B2 CoGa [Pm-3m] was studied in AM05, where its calculated band-gap energy equals 0.00 eV.
Within HSE06 hybrid DFT, Ti2Pd3Ag [P4mm] (on the lattice of Hf2Pd3Ag) is found to have a calculated band-gap energy of 0.00 eV.
Within DFT-LDA, MnNa3H6 [#148] (biaxially strained by -2.4% in the (11-20) plane) is found to have a calculated band-gap energy of 0.00 eV.
Within HSE06 hybrid DFT, Cd2ZnS3 [P63mc] is found to have a calculated band-gap energy of 2.37 eV.
orthorhombic CuSrO2 (+1.2% [010]/[001] shear strain) was studied in HSE06 hybrid DFT, where its calculated band-gap energy equals 0.00 eV. When CuSrO2 (Cmcm) is measured, the optical gap is 1.42 eV (roughly, for light polarised along the Cu–O chains, at 300 K, by optical absorption and photoreflectance, on a single crystal).
Within HSE06 hybrid DFT, SnCd2Cs2Te4 [#12] (ε = -3% along [100], all other strain components zero) is found to have a calculated band-gap energy of 1.65 eV.
Al3B2As4Sb [#160] was studied in HSE06 hybrid DFT, where its calculated band-gap energy equals 0.00 eV.
Ir2HfSi2 [#139] was studied in optB88-vdW, where its calculated band-gap energy equals 0.00 eV.